Within r2SCAN+rVV10, Na1 Sb1 Sr1 (P-62m, #189) is found to have an elastic constant C11 of 59.4 GPa, an elastic constant C12 of 14.9 GPa, an elastic constant C13 of 18.8 GPa, an elastic constant C33 of 71.8 GPa and an elastic constant C44 of 28.1 GPa.
Within r2SCAN+U+rVV10, Cl11 Mo3 N2 (Pca2_1, #29) is found to have an E_hull of 281 meV atom⁻¹ and a crystal density of 2.82 g/cm3.
Within r2SCAN+rVV10, Cs2TaI2Br4 (I4/mmm) is found to have a Ta-projected spin moment magnitude from a calculation with spin-orbit coupling of 0.60 Bohr magnetons and a spin contribution to the total magnetic moment with SOC of 0.98 μB per formula unit.
Within r2SCAN+rVV10, Ba2 Ge1 N1 Sn1 (P2_1/m, #11) is found to have a R at λ = 450 nm of 34 %, a R at λ = 550 nm of 38 %, a R at λ = 633 nm of 35 % and a R at λ = 650 nm of 35 %.
Within r²SCAN, Li4NCl (R-3m) is found to have a m*_DOS (electrons) of 0.95 m_0, an effective density of states at the conduction band edge at 300 K of 2.3e+19 per cm³, an energy of the next conduction band above the lowest one of 2.86 eV, a hole effective mass mp* of 1.5 m_0, a hole density-of-states effective mass of 4.4 m_0 and an effective valence band density of states (300 K) of 2.3e+20 per cm³.
Within HSE06, SnSeS (C2/m) is found to have a calculated minimum direct energy gap of 1.43 eV, a calculated Eg^SOC of 1.19 eV and a calculated lowest direct energy gap with spin–orbit effects of 1.39 eV. In experiments on SnSeS (alloy, P-3m1), the band gap is 1.59 eV (nanostructure, diffuse reflectance).
K1 O8 W2 Y1 (C2/c, #15) was studied in r²SCAN, where its m*_DOS (electrons) equals 6.4 m_0, its effective density of states at the conduction band edge at 300 K equals 4.1e+20 per cm³, its energy of the next conduction band above the lowest one equals 0.14 eV, its hole effective mass mp* equals 5.5 m_0, its hole density-of-states effective mass equals 9.9 m_0 and its effective valence band density of states (300 K) equals 7.8e+20 per cm³.
Cl6 Na1 W1 (C2/c, #15) was studied in HSE06, where its calculated minimum direct energy gap equals 1.40 eV.